Pd4AuCuSn4 in Pm, +3.6% uniaxial strain along [010], other dimensions held
functional: DFT-HSE06
calculated Eg: 0.0 eV

tetragonal USbBi in P4/nmm, +2.4% (001) biaxial strain
functional: HISS
calculated Eg: 0.0 eV

Ba6SnO8 in Fm-3m
functional: DFT-HSE06
calculated Eg: 2.9 eV

orthorhombic Eu-Mg compound EuMg5 in Cmmm
functional: DFT-PBEsol
remark: not the ground state
calculated Eg: 0.0 eV

trigonal Pb5ZnSTe5 in P3m1
functional: r2SCANh
calculated Eg: 1.2 eV

trigonal Cd3ZnS3Te in P3m1, -2% uniaxial deformation along [11-20]
functional: DFT-r2SCAN
remark: doubtful: the gap is so narrow that the bands may be crossed or inverted
calculated Eg: 0.0 eV

triclinic copper(II) tungstate, +2% uniaxial deformation along [001]
functional: DFT-r2SCAN
calculated Eg: 0.0 eV
lab value: unstrained CuWO4 (triclinic, wolframite-related, P-1): band gap = 2.3 eV (300 K, optical absorption)

tetragonal barium yttrium rhenium phosphide (BaYRe4P4) in P4/mmm, 3 GPa
functional: DFT-HSE06
calculated Eg: 0.0 eV

MoCl6 in P-31m, at 0.5 GPa
functional: r2SCAN+D3(BJ)
calculated Eg: 1.1 eV

cubic Cu3AsS4 in P-43m, -0.8% (001) biaxial strain
functional: DFT-PBEsol
calculated Eg: 0.0 eV
lab value: unstrained Cu3AsS4 (Pmn21): band gap = 1.24 eV

tetragonal Sb2InSn in P4/mmm
functional: r2SCAN-L
calculated Eg: 0.0 eV

tetragonal Ti-In-Al compound Ti2InAl in P4/mmm, +1.6% (100) biaxial strain
functional: DFT-r2SCAN
calculated Eg: 0.0 eV

tetragonal Cd2Sn2Se3Te in P4mm
functional: DFT-r2SCAN
calculated Eg: 0.0 eV

ilmenite zinc metastannate, shear strain of +1.5% between the [11-20] and [0001] directions
functional: DFT-PBEsol
calculated Eg: 1.5 eV
lab value: unstrained ZnSnO3 (R-3): band gap = 3.7 eV (powder, optical absorption)

6H hexagonal perovskite Ba3SrTa2O9, +1.6% (0001) biaxial strain
functional: DFT-r2SCAN
calculated Eg: 4.5 eV

monoclinic titanium platinum selenide (Ti2PtSe6) in C2/m, 3 GPa
functional: rVV10
calculated Eg: 0.0 eV

GeSnS2Se2 in Cm
functional: HSE06+D3(BJ)
calculated Eg: 1.1 eV

rhombohedral Cd5Pb2S6Se in R3m
functional: DFT-HSE06
calculated Eg: 1.7 eV

triclinic C12H16Cl2CuN4O8 in P-1
functional: rVV10
remark: doubtful: two programs disagree under rVV10
calculated Eg: 1.1 eV

4H-germanium, shear strain of +4.5% between the [11-20] and [1-100] directions
functional: DFT-HSE06
calculated Eg: 0.3 eV

rhombohedral tin zinc sulfide (SnZn6S7) in R3m
functional: DFT-HSE06
calculated Eg: 0.9 eV

hexagonal V2CTe in P63/mmc
functional: HSE12s
calculated Eg: 0.0 eV

triclinic C6H22Cl4N2Sn in P-1
functional: HSE06+D3(BJ)
calculated Eg: 5.7 eV

LaFe2Ga in P63/mmc, spins alternating (11-20) planes
functional: DFT-HSE06
calculated Eg: 0.0 eV

Ti in Fd-3m
functional: PBEsol+DMFT
calculated Eg: 0.0 eV
lab value: Ti (P63/mmc): band gap = 0 eV (a metal, no gap)

tetragonal Sc-Cu-Ga compound Sc2Cu9Ga in P4/mmm
functional: PBEsol+SOC
calculated Eg: 0.0 eV

wolframite indium tantalate in P2/c, shear strain of +1.5% between the [100] and [010] directions
functional: AM05
calculated Eg: 3.4 eV

trigonal scandium indium yttrium nitride (Sc2In3YN6) in P3m1
functional: GW (G₀W₀@r2SCAN)
calculated Eg: 2.3 eV

VW3Se5Te3 in P3m1
functional: DFT-HSE06
calculated Eg: 0.0 eV

orthorhombic Fe-Pd-Co compound Fe3Pd3Co2 in Pmmm
functional: BEEF-vdW
calculated Eg: 0.0 eV

monoclinic cadmium mercury zinc telluride (CdHgZn2Te4) in Cm, under biaxial strain of +1% in the (001) plane, other dimensions fixed
functional: HSE06@PBE
calculated Eg: 1.0 eV

tetragonal Nd-Pd-Sn compound NdPd2Sn2 in I4/mmm
functional: DFT-r2SCAN
remark: doubtful: the cell isn't fully relaxed
calculated Eg: 0.0 eV